Computed values

Task: estimate the PBEsol result for C2Ge2NbSi3 (P3m1, no. 156) (at 6 GPa).
Answer: DOS near E_F (about ±0.2 eV) 0.452 states/eV per atom

Q: What does PBE give for alpha-Ti (+1.5% biaxial strain in the (0001) plane, other dimensions held)?
A: The DOS near E_F (about ±0.2 eV) is 1.122 states/eV per atom, the average electron speed at the Fermi level is 2.670 10⁵ m/s, the elastic strain energy is 6.069 meV/atom and the average in-plane normal stress (+ tensile, − compressive) is 3.628 GPa.

Q: What does LDA give for a 2D slab of AsGa (remark: doubtful)?
A: The DOS near E_F (about ±0.2 eV) is 0.134 states/eV per atom.

Task: estimate the LDA result for CoIn2TiO6 (P-6m2).
Answer: DOS near E_F (about ±0.2 eV) 0.372 states/eV per atom and spin polarisation near the Fermi level -57.97 %

Q: What does PBE give for AuIn4 (C2/m, no. 12)?
A: The DOS near E_F (about ±0.2 eV) is 0.393 states/eV per atom.

Task: estimate the PBEsol result for CuGeIn2O6 (P-6m2, no. 187) (+2.4% biaxial strain in the (0001) plane).
Answer: DOS near E_F (about ±0.2 eV) 0.158 states/eV per atom, spin polarisation near the Fermi level 31.06 %, maximum atom-resolved spin moment 0.625 μ_B, elastic strain energy 7.754 meV/atom and average in-plane normal stress (+ tensile, − compressive) 4.529 GPa

Task: estimate the r2SCAN result for BiGe2SbSe5 (P3m1, no. 156).
Answer: DOS near E_F (about ±0.2 eV) 0.094 states/eV per atom

Task: estimate the vdW-DF result for Co3GeSi2 (Cmmm, no. 65) (+2% biaxial strain in the (010) plane, other dimensions held).
Answer: DOS near E_F (about ±0.2 eV) 0.849 states/eV per atom, spin polarisation near the Fermi level -53.45 % and maximum atom-resolved spin moment 0.613 μ_B

Q: What does PBEsol give for HfZrN2 (Pmmn) (+2% biaxial strain in the (001) plane, other dimensions held)?
A: The DOS near E_F (about ±0.2 eV) is 0.281 states/eV per atom, the elastic strain energy is 18.35 meV/atom and the average in-plane normal stress (+ tensile, − compressive) is 12.16 GPa.

Task: estimate the PBEsol result for NSr2 (R-3m, no. 166).
Answer: DOS near E_F (about ±0.2 eV) 0.322 states/eV per atom and average electron speed at the Fermi level 4.644 10⁵ m/s

Task: estimate the BLYP result for TiVO4 (Cmmm) (on the lattice of HfVO4).
Answer: DOS near E_F (about ±0.2 eV) 0.631 states/eV per atom, spin polarisation near the Fermi level 100 % and maximum atom-resolved spin moment 1.067 μ_B

Q: What does r2SCAN give for Se5TaV (I4mm, no. 107)?
A: The DOS near E_F (about ±0.2 eV) is 0.480 states/eV per atom, the spin polarisation near the Fermi level is 61.06 % and the maximum atom-resolved spin moment is 1.263 μ_B.

Task: estimate the optB88-vdW result for WRuN2 (P63/mmc).
Answer: DOS near E_F (about ±0.2 eV) 0.763 states/eV per atom

Task: estimate the PBEsol result for MoSSeTi (P3m1, no. 156) (-0.75% uniaxial strain along [11-20]).
Answer: DOS near E_F (about ±0.2 eV) 0.689 states/eV per atom, average electron speed at the Fermi level 3.812 10⁵ m/s, elastic strain energy 0.524 meV/atom and uniaxial normal stress (compression negative) -1.373 GPa

Task: estimate the r2SCAN result for Ag4CaPSb (R3m, no. 160) (on the lattice of SrAg4PSb).
Answer: DOS near E_F (about ±0.2 eV) 0.146 states/eV per atom

Q: What does r2SCAN give for MnN (P63mc)?
A: The DOS near E_F (about ±0.2 eV) is 0.504 states/eV per atom, the average electron speed at the Fermi level is 4.052 10⁵ m/s, the spin polarisation near the Fermi level is 7.40 % and the maximum atom-resolved spin moment is 2.223 μ_B.
When MnN (theta-MnN, tetragonally distorted NaCl type, I4/mmm) is measured, the ordered moment is 3.3 μB (for Mn, 300 K, neutron powder diffraction).